* CuZrS2 in P3m1: r2SCAN meta-GGA V_avg (vs. Li, lower cutoff 0.05 V) 1.00 V, specific capacity for lithium down to 0.05 V 490 mAh/g, relative volume change upon reaction with lithium down to 0.05 V 74 %
* rock-salt RbF in Fm-3m: r²SCAN+rVV10 V/N 21.8 A^3/atom [experimental value: volume = 22.43 Å³/atom (diffraction)]
* Sc2Au3P4 in P-1: r²SCAN+rVV10 E_f -0.71 eV/atom
* LaSnSbO6 in Pna2_1: r²SCAN+rVV10 crystallographic density D_x 6.68 g/cc, cohesive energy E_c 5.48 eV/atom
* Y2MgSiO6 in P2_1: r²SCAN+U calculated smallest direct band-gap energy E_g,dir 4.46 eV
* Cs2MnTe2 in Ibam, (010) face: r²SCAN+rVV10 VBM depth below vacuum 3.39 eV
* Mg3Ni3Rh8Ga2 in Pm-3m: r2SCAN meta-GGA maximum local magnetic moment 1.21 μB, net magnetization 0.37 T, abs((N_↑ − N_↓)/(N_↑ + N_↓)) at E_F 12 %, energy change from FM to the most stable non-FM ordering 87 meV per magnetic atom
* Cs2TlGaO4 in I-4: r2SCAN meta-GGA modulus of rigidity 20 GPa, E-modulus 53 GPa
* MnV2O4F2 in P42/mnm: r²SCAN+U V/N 10.6 A^3/atom
* ScTi4Mn2 in I4/mmm, (110) face: DFT (PBEsol) workfunction 4.20 eV
* In2Al in P4/mbm: r2SCAN meta-GGA V/N 23.6 A^3/atom
* Mn2Co4Ga in Pmmn: r2SCAN meta-GGA maximum local magnetic moment 3.30 μB, net magnetization 1.64 T, abs((N_↑ − N_↓)/(N_↑ + N_↓)) at E_F 8 %, energy change from FM to the most stable non-FM ordering 9 meV per magnetic atom
* Ba4CaGd3Y4O15 in Pm: r2SCAN meta-GGA (remark: the magnetic order is undecided) net magnetic moment μ 0.30 Bohr magnetons per atom
* AgCu2AsO4 in I-42m: r²SCAN+rVV10 V/N 12.1 A^3/atom
* MnSe in P4/nmm: r2SCAN meta-GGA net magnetic moment μ 0.00 Bohr magnetons per atom
* HfZrO4 in P-4m2: G0W0 with the Bethe-Salpeter equation (from r²SCAN) lowest G₀W₀-BSE excitation energy at Q = 0 5.99 eV, calculated exciton binding energy included in the optical gap 0.49 eV
* Gd2Cr2O7 in I4_1/a: r²SCAN+U modulus of rigidity 93 GPa, E-modulus 243 GPa
* GdNbSiN4 in Cc: r2SCAN meta-GGA E_f -1.30 eV/atom
* ZnAlN in P3m1: r2SCAN meta-GGA V/N 12.7 A^3/atom
* Pb2TiO3 in P2_1/m: r²SCAN+U+rVV10 V/N 16.2 A^3/atom
* HgGa2S2 in R-3m: r²SCAN+rVV10 net magnetic moment μ 0.00 Bohr magnetons per atom
* Cu2Fe2WS5 in P-1: r²SCAN+rVV10 net magnetic moment μ 0.01 Bohr magnetons per atom
* FeCoNi2Ge2 in P-3m1: r2SCAN meta-GGA calculated bandgap 0.00 eV
* TaNb2 in I4/mmm: r2SCAN meta-GGA E_f 0.00 eV/atom